First-principles data

orthorhombic YNiCu [Pmma]
functional: SevenNet-0 (machine-learned potential)
remark: doubtful: it relaxed to a cell whose proportions differ from the given one's by over 8%
formation enthalpy: -0.34 eV per atom

monoclinic Ca2Fe2Sn2C [C2/m]
functional: PBEsol
formation enthalpy: -0.27 eV per atom

hexagonal VTe2 (vanadium ditelluride) [P63mc], at 0.5 GPa
functional: HSE06
remark: doubtful
magnetic moment per atom: 0.50 Bohr magnetons per atom

LuIn3 [Pm-3m]
functional: HSE06
calculated Eg: 0.00 eV
measured: band gap 0 eV (a metal, no gap)

Rh3Te2 [R32]
functional: LDA
DOS within ~0.2 eV of EF: 0.687 states/eV per atom

PbSnO3 [Fd-3m], at 6 GPa
functional: LDA
atomic volume: 14.0 Å³/atom
measured: PbSnO3 (Fd-3m) at ambient pressure: volume 15.39 Å³/atom (diffraction)

orthorhombic Sc3InB2N6 [Amm2]
functional: PBEsol
atomic volume: 10.4 Å³/atom

In2Al5Sb6As [R3m], -3% biaxial strain in the (0001) plane
functional: PBEsol
strain energy: 19.09 meV per atom
mean in-plane stress σ∥ (positive = tensile): -3.540 GPa

Fe3PtPd2Ni2 [Amm2], -0.5% biaxial strain in the (010) plane
functional: PBEsol
DOS within ~0.2 eV of EF: 0.802 states/eV per atom
near-EF spin polarization: -60.70 %
maximum spin magnetic moment on a single atom: 2.970 Bohr magnetons

Cd4HgS4Te [Imm2]
functional: HSE06
calculated lowest direct bandgap: 1.200 eV

triclinic C12H7NO3 [P-1], at 1 GPa
functional: HSE06+D3
calculated Eg: 2.86 eV

trigonal TiPtSe2Te2 [P3m1], +1.5% strain applied along the [1-100] axis
functional: r2SCAN+D3(BJ)
DOS within ~0.2 eV of EF: 0.326 states/eV per atom
strain energy: 1.569 meV per atom
uniaxial stress (tension positive): 1.315 GPa

monoclinic CdClI [P2/m]
functional: r2SCAN+D3(BJ)
formation enthalpy: -1.16 eV per atom

hexagonal Sc2S [P63mc], at 2 GPa
functional: MS0
atomic volume: 20.4 Å³/atom

TiReSe2Te2 [C2/m]
functional: r2SCAN+D3(BJ)
formation enthalpy: -0.56 eV per atom

Ga4As3F3 [Cm]
functional: SevenNet-0 (machine-learned potential)
remark: without LO-TO splitting
highest-frequency Γ mode without LO–TO splitting: 419 cm^-1

triclinic C18H10Te4 [P-1]
functional: r2SCAN+D3(BJ)
length of lattice vector a: 7.009 Å
unit-cell parameter b: 7.410 Å
unit-cell edge length c: 8.798 Å
ρ: 2.946 g/cm3
average distance from each atom to its closest neighbor: 1.286 Å

tetragonal ZnTa2O6 (zinc tantalate) [P42/mnm], ε_biax = +0.5% in the (100) plane
functional: WC
calculated lowest direct bandgap: 2.772 eV
measured: unstrained ZnTa2O6 (Pbcn): band gap 4.36 eV

monoclinic In5BAs6 [Pm], biaxially strained by +2% in the (001) plane, cell otherwise fixed
functional: r²SCAN
strain energy: 8.649 meV per atom
mean in-plane stress σ∥ (positive = tensile): 2.645 GPa

tetragonal K2PtBr6 (potassium hexabromoplatinate(IV)) [P4/mnc]
functional: rSCAN
remark: doubtful
hole effective mass (harmonic mean over directions): 1.200 m0

tetragonal Hf3Te2 [I4/mmm], ε_biax = +2.4% in the (001) plane
functional: TASK
calculated Eg: 0.00 eV

HfTe [P4/nmm], +3.6% biaxial strain in the (001) plane, other dimensions held
functional: optPBE-vdW
DOS within ~0.2 eV of EF: 0.739 states/eV per atom
strain energy: 40.87 meV per atom
mean in-plane stress σ∥ (positive = tensile): 6.567 GPa

rhombohedral VNi [R-3m]
functional: MEAM (force field)
atomic volume: 12.6 Å³/atom

monoclinic ScAs3Se4Te2 [Cm]
functional: r2SCAN+D3(BJ)
conduction-band effective mass: 0.28 m0

triclinic C10HgMn2O10 [P-1], ε_biax = +1.5% in the (010) plane
functional: RS-DDH
calculated Eg: 5.00 eV

monoclinic Ti3Co2RuSi3 [Cm]
functional: PET-OMat-S (machine-learned potential)
remark: without LO-TO splitting
highest-frequency Γ mode without LO–TO splitting: 341 cm^-1

Pt3Cu2Al [Cmmm]
functional: r²SCAN
remark: without LO-TO splitting
highest-frequency Γ mode without LO–TO splitting: 327 cm^-1

monoclinic Au8Al [C2/m]
functional: PET-OMat-S (machine-learned potential)
remark: doubtful: it relaxed to a cell whose proportions differ from the given one's by over 8%
formation enthalpy: -0.12 eV per atom

hexagonal ZnHgSb [P63mc]
functional: r²SCAN
remark: doubtful: it includes the strain energy of another functional's geometry
formation enthalpy: 0.18 eV per atom

Ba2ScBiSn2O9 [Cmmm], on the lattice of Ba2ScBiPb2O9
functional: HSE06
calculated Eg: 3.05 eV

monoclinic Ba4Zn2PNAs2 [Pm], ε_biax = -0.5% in the (001) plane
functional: PBEsol
conduction-band effective mass: 0.31 m0

monoclinic Cd4Cu2S5O [C2/m], at 2.5 GPa
functional: PBEsol+DMFT
long-time d-shell moment in the paramagnet (maximum over sites): 0.025 Bohr magnetons
largest unscreened (instantaneous) d-shell local moment: 0.547 Bohr magnetons
m*/m_band: 1.031